DFT results

PBEsol gives a sheet of ordered SnS1.5Se0.5 (biaxially strained in plane by +2%) an avg. NN distance r_NN of 2.611 Å, a separation of the outermost nuclei along the surface normal of 3.042 Å, a distance from selenium to the closest atom in its first coordination shell of 2.701 Å and a maximum distance from Se to its first-shell neighbors of 2.705 Å.
TPSS gives ordered Sr0.5Ca0.5SnO3 in P4/mmm (remark: doubtful) a hole effective mass (harmonic mean over directions) of 1.016 m_0.
WC predicts that sphalerite ZnTe (under biaxial strain of +1% in the (110) plane) has a strain energy of 1.669 meV/atom and a mean in-plane stress (negative in compression) of 0.899 GPa.
r2SCAN predicts that intermetallic Fe7Co6Ni in P2/m has a total magnetic moment per atom of 2.3 μB per atom.
r2SCAN+rVV10 gives SnSi2C3 in P3m1 a unit-cell edge length a of 2.879 Å, a unit-cell parameter c of 10.52 Å, a density ρ of 4.636 g/cm3 and an avg. NN distance r_NN of 1.873 Å.
PBEsol gives AgNiAsCl in R3m an atomic volume of 17 Å³ per atom.
PBEsol0 gives wurtzite CdS in P63mc a computed smallest direct gap of 2.578 eV. Measurements on it find a band gap of 2.42 eV.
PBE0@PBE predicts that the yttrium aluminum oxide YAlO3 in R3 has a computed energy band gap of 6.6 eV.